At the HSE06 level, Co₅AlCu (I4mm) (+1.6% biaxial strain in the (001) plane, other dimensions held) shows a calculated energy gap of 0.00 eV.
According to HSE06, Cs2N3Br (P4/mbm) has a calculated energy gap of 5.28 eV.
At the v2-sregTM level, YRu3AlSn (P63/mmc) shows an average DOS within approximately ±0.4 eV of the Fermi level of 1.108 states/eV per atom.
According to r²SCAN, Y₃Lu₃Zn₂N₂ (R-3m) has an average DOS within approximately ±0.4 eV of the Fermi level of 0.669 states/eV per atom.
At the PBEsol level, skutterudite LaOs₄As₁₂ (-2.4% uniaxial strain along [111]) shows a volume of 18.1 A^3/atom.
According to r²SCAN, Rb₂CaMgBi₂ (P-4m2) has an incompressibility of 19 GPa.
According to HSE06, LuTaN₂ (P6₃/mmc) (remark: doubtful) has a calculated minimum direct energy gap of 0.751 eV.
At the PBEsol+DMFT level, NbCr₃C₄ (Pm-3m) (-3% biaxial strain in the (001) plane) shows a largest persistent d-electron local moment in the paramagnet of 0.683 μ_B, a largest unscreened (instantaneous) d-shell local moment of 2.000 μ_B and a ratio of the quasiparticle effective mass to the band mass of 1.654.
At the r2SCAN+D3(BJ) level, 1T-vanadium disulfide (at 3 GPa) shows an average DOS within approximately ±0.2 eV of the Fermi level of 0.693 states/eV per atom and a ⟨vF⟩ of 3.328 10⁵ m/s.
At the WC level, chalcopyrite silver aluminum selenide (+0.8% uniaxial strain along [110]) shows a strain energy per atom of 0.256 meV per atom and a uniaxial tensile stress (negative in compression) of 0.449 GPa.
According to DD-RSH-CAM, Cs₂NaSbBr₆ (Fm-3m) has a calculated energy gap of 4.11 eV.
At the LDA level, W₂Ru₅Ni (Amm2) (-2% biaxial strain in the (001) plane) shows an average DOS within approximately ±0.2 eV of the Fermi level of 0.665 states/eV per atom.
At the PBEsol level, Cd₂SeTe (Pmn2₁) shows a Debye temperature ΘD from the average sound velocity of 169.5 K.
When MgS (Fm-3m) is measured, the volume is 17.61 Å³/atom (diffraction). According to r2SCAN-L, MgS (magnesium sulfide) (P6₃mc) (started as P63mc) has a volume of 22.3 A^3/atom.
At the PBEsol level, MgCd₃STe₃ (R3m) shows a single-crystal elastic constant C13 of 30.11 GPa, a single-crystal elastic constant C33 of 70.78 GPa, a single-crystal elastic constant C44 of 11.25 GPa, an isotropic Poisson ratio (VRH) of 0.357, a polycrystalline longitudinal sound velocity of 3.459 km s⁻¹ and a speed of sound (shear waves, polycrystal) of 1.631 km s⁻¹.
At the TASK level, Sr₂OsBiO₆ (R-3) shows a total magnetic moment per atom of 0.30 μB/atom.